DFT results

Experiment gives Sr3N2 (phase not stated) a formation enthalpy of -93.4 kcal/mol, or -0.81 eV/atom (298 K). Calculations on Sr3N2 (P-3m1) with r2SCAN yield a formation energy of -0.60 eV atom⁻¹. In the lab, SiP (Cmc21) shows a band gap of 1.71 eV. Calculations on SiP (P-3m1) with rev-vdW-DF2 yield a calculated E$_{g}$ (direct) of 1.874 eV. With vdW-DF2, we obtain for wolframite InTaO$_{4}$ (P2/c) (-1% uniaxial strain along [100]) (remark: doubtful) a reciprocal of the direction-averaged inverse hole effective mass of 2.097 m_e. With PBEsol, we obtain for InGe2 (I4/mmm) a formation energy of 0.19 eV atom⁻¹. Calculations on Ca$_{3}$NbN$_{3}$ (Cmcm) with PBEsol yield a bulk modulus B of 86 GPa. Calculations on K$_{2}$MnGeF$_{6}$ (R-3) with PBEsol yield a volume per atom of 15.4 Å3/atom. With r2SCAN, we obtain for SrAg$_{2}$SeTe (P3m1) (-1.5% biaxial strain in the (10-10) plane) an E(ε) − E(0) of 2.898 meV/atom and an average in-plane stress (tensile positive) of -1.137 GPa. With PBEsol, we obtain for Zr$_{3}$NbIn$_{2}$C$_{2}$ (P3m1) an electronic density of states near the Fermi level (within about 0.2 eV) of 0.355 states/eV per atom, a G$_{VRH}$ of 85.30 GPa, a polycrystalline Young's modulus (Hill) of 211.2 GPa, an elastic modulus C$_{11}$ of 242.8 GPa, an elastic modulus C$_{12}$ of 62.21 GPa and an elastic modulus C$_{13}$ of 91.60 GPa. Calculations on LiNaBi$_{2}$Ti$_{4}$O$_{12}$ (Amm2) with HSE06 yield a volumetric mass density of 5.374 g/cm³, an avg. NN distance r$_{NN}$ of 1.914 Å, a lattice parameter along the a axis of 7.494 Å, a b-axis length of 7.485 Å, a c lattice constant of 9.159 Å and an average distance from the Li site to its 12 nearest neighbors of 2.716 Å. With MACE-MPA-0 (machine-learned potential), we obtain for Co$_{5}$Cu$_{2}$Ag$_{7}$ (P4/mmm) an elastic modulus C$_{44}$ of 66.55 GPa, a Poisson's ratio (Hill) of 0.326, a polycrystalline longitudinal elastic wave velocity v$_{l}$ of 4.365 km/s, a transverse sound velocity v$_{t}$ of the polycrystalline aggregate of 2.219 km/s and a Θ$_{D}$ (elastic) of 302.1 K. With r2SCAN, we obtain for Sr$_{2}$TiPbO$_{6}$ (R-3) a total (electronic + ionic) dielectric constant of 52.9. Calculations on calcite-type FeBO$_{3}$ (R-3c) with PBEsol (remark: doubtful) yield an average electron effective mass of 1.72 m_e. Calculations on Hf$_{2}$CrZn (P4/mmm) with PBEsol+DMFT yield a maximum long-time d-shell magnetic moment in the paramagnetic phase of 0.669 μ_B, a max. d-shell μ$_{inst}$ of 2.016 μ_B and a quasiparticle mass enhancement 1/Z of 1.341. Calculations on TaPd (R-3m) with vdW-DF3-opt1 yield a polycrystalline longitudinal elastic wave velocity v$_{l}$ of 4.564 km/s, a transverse sound velocity v$_{t}$ of the polycrystalline aggregate of 2.206 km/s and a Θ$_{D}$ (elastic) of 291.9 K. Experiment gives Ag2O (cubic, Pn-3m) a density of 7.143 g/cm³ (289.8 K). With PBEsol, we obtain for Ag2O (Pnma) a volumetric mass density of 9.282 g/cm³, an avg. NN distance r$_{NN}$ of 2.285 Å, a b-axis length of 3.001 Å, a c lattice constant of 7.926 Å and an average first-shell bond length around the Ag site of 2.431 Å. Calculations on LaGa2 (P6/mmm) with AM05 yield an electronic density of states near the Fermi level (within about 0.2 eV) of 0.562 states/eV per atom and a mean Fermi velocity ⟨v$_{F}$⟩ of 4.516 10⁵ m/s. Calculations on SrCu$_{2}$Se$_{2}$ (C2/c) with HSE06 yield an average electron effective mass of 0.39 m_e. With HSEsol+SOC, we obtain for FeTi2Te4 (C2/m) a calculated band-gap energy of 0.00 eV. Calculations on FeRh$_{2}$Al$_{3}$ (P4/mmm) with PBEsol (remark: without LO-TO splitting) yield a top zone-centre optical mode of 396 cm-1. Calculations on Pb2ZrSnO6 (P4mm) with r2SCAN yield a formation energy of -2.23 eV atom⁻¹. With SevenNet-l3i5 (machine-learned potential), we obtain for TiCo$_{5}$Al$_{4}$ (P4/mmm) (+3% uniaxial strain along [110]) a volume per atom of 12.1 Å3/atom. Calculations on SnV2S5Te (P3m1) with rev-vdW-DF2 yield a magnetization M of 0.15 Bohr magnetons per atom. Calculations on MgCuF6 (C2/m) with WC (remark: doubtful: it includes the strain energy of another functional's geometry) yield a formation energy of -1.89 eV atom⁻¹. With PBE0, we obtain for PbHg$_{2}$SeTe$_{2}$ (P3m1) a calculated E$_{g}$ (direct) of 1.188 eV.